Simulation summary

rhombohedral ScAlN2 (No. 160), under 4 GPa by r²SCAN -> lattice constant a 3.232 Å, lattice constant c 16.15 Å, density 3.407 g/cm³, mean distance to the nearest neighbour 1.934 Å, shortest distance from Al to its first shell of neighbours 1.875 Å, longest distance from Al to its first shell of neighbours 1.956 Å
tetragonal ZrVGe (No. 129) by HSE -> bulk modulus 164 GPa
tetragonal YCu2Ga2 (No. 139) by GGA-PBEsol -> resistivity at 300 K 13.2 μΩ cm
trigonal CdZnSeTe (No. 156) by HSE -> lattice constant a 4.331 Å, lattice constant c 14.28 Å, density 5.501 g/cm³, mean distance to the nearest neighbour 2.593 Å, shortest distance from Se to its first shell of neighbours 2.467 Å, longest distance from Se to its first shell of neighbours 2.658 Å
trigonal BaMgCu2Al2 (No. 164) by GGA-PBEsol -> bulk modulus 55 GPa
In2GaP2As (I-4m2), +1.5% biaxial strain in the (001) plane by HSE -> calculated band gap 1.18 eV
Ti2S2SeTe (P3m1) by rVV10 (remark: without LO-TO splitting) -> highest zone-center phonon 343 cm-1
tetragonal CdSn3S4 (No. 123) by r²SCAN -> formation energy -0.48 eV/atom
LiZrRhSn (F-43m) by LDA (VWN) -> hole mass (harmonic mean over directions) 0.931 m_e
Ba2IrH5 (I4mm) by GGA-PBEsol -> volume 15.7 Å³/atom
hexagonal TiGaB (No. 187) by GGA-PBEsol -> density of states within about 0.4 eV of the Fermi level 0.224 states/eV per atom, highest zone-centre vibration of the computed cell 669.3 cm⁻¹
Ti2Ga (I4/mmm) by optB86b-vdW -> calculated band gap 0.00 eV
Ca3AuN (Pm-3m) by r²SCAN+SOC -> density of states within about 0.2 eV of the Fermi level 0.402 states/eV per atom
tetragonal NbNi8 (No. 139) by GGA-PBEsol -> magnetic moment 0.09 μB/atom
monoclinic Lu2AlGaN4 (No. 12), same cell size and shape as Sc2AlGaN4 by GGA-PBEsol (remark: doubtful) -> mean electronic relative permittivity 8.674, long-wavelength refractive index (mean over directions) 2.945
orthorhombic NbRuIrCo (No. 47), under 6 GPa by HSE -> volume 13.3 Å³/atom
monoclinic Sn4F4I3Br (No. 8) by r²SCAN+rVV10 -> electron effective mass 0.43 m_e
rhombohedral Pb4SnSe2Te3 (No. 160), -4.5% (0001) biaxial strain by r²SCAN -> energy relative to the unstrained cell 29.95 meV/atom, mean in-plane stress, positive in tension -3.238 GPa
rhombohedral SrCaNH (No. 160) by GGA-PBEsol (remark: without LO-TO splitting) -> highest zone-center phonon 726 cm-1
L10 VRh by GGA-PBEsol -> density 9.685 g/cm³, mean distance to the nearest neighbour 2.630 Å, lattice constant a 2.700 Å, lattice constant c 3.617 Å, mean distance from the Rh site to its 12 nearest neighbours 2.654 Å [measured: a = 2.749, c = 3.595 Å (diffraction)]
orthorhombic YTaN2O (No. 26) by MACE-MPA-0 (machine-learned potential) -> lowest optical phonon at the zone centre (negative if imaginary) 81.01 cm⁻¹
hexagonal Mg2CaBN3 (No. 194), -1% (0001) biaxial strain by r²SCAN -> energy relative to the unstrained cell 1.744 meV/atom, mean in-plane stress, positive in tension -2.001 GPa
tetragonal Cu3Ga3SiSe8 (No. 81) by HSE -> volume 22.8 Å³/atom
NbNi2Al (P4/mmm), on the lattice of NbPd2Al by GGA-PBEsol -> resistivity times mean free path, ρλ (in the basal plane) 6.934 10⁻¹⁶ Ω m², resistivity times mean free path, ρλ (along c) 12.41 10⁻¹⁶ Ω m²
hexagonal HgScAu2Si2 (No. 187) by r²SCAN -> density 10.42 g/cm³, mean distance to the nearest neighbour 2.630 Å, lattice constant a 4.227 Å, lattice constant c 7.163 Å, mean distance from the Hg site to its 14 nearest neighbours 3.217 Å
Tl2MnSnS4 (I-42m) by CAM-B3LYP -> magnetic moment 0.00 μB/atom
orthorhombic Pb2CuS3 (No. 71) by LDA -> lowest optical phonon at the zone centre (negative if imaginary) 37.41 cm⁻¹
tetragonal AgTaW2Mo4 (No. 123) by r²SCAN -> density 13.37 g/cm³, mean distance to the nearest neighbour 2.745 Å, lattice constant a 4.502 Å, lattice constant c 6.373 Å, mean distance from the Ag site to its 8 nearest neighbours 2.785 Å
triclinic TaHfC (No. 2) by GGA-PBEsol -> calculated band gap 0.00 eV
tetragonal AuCu2Zn (No. 119) by SG4 -> formation energy -0.14 eV/atom
beta-SiC, +1.5% (111) biaxial strain by r²SCAN -> energy relative to the unstrained cell 8.664 meV/atom, mean in-plane stress, positive in tension 8.691 GPa
CaLaRu2Sn2 (P4mm) by mBEEF -> volume 24.4 Å³/atom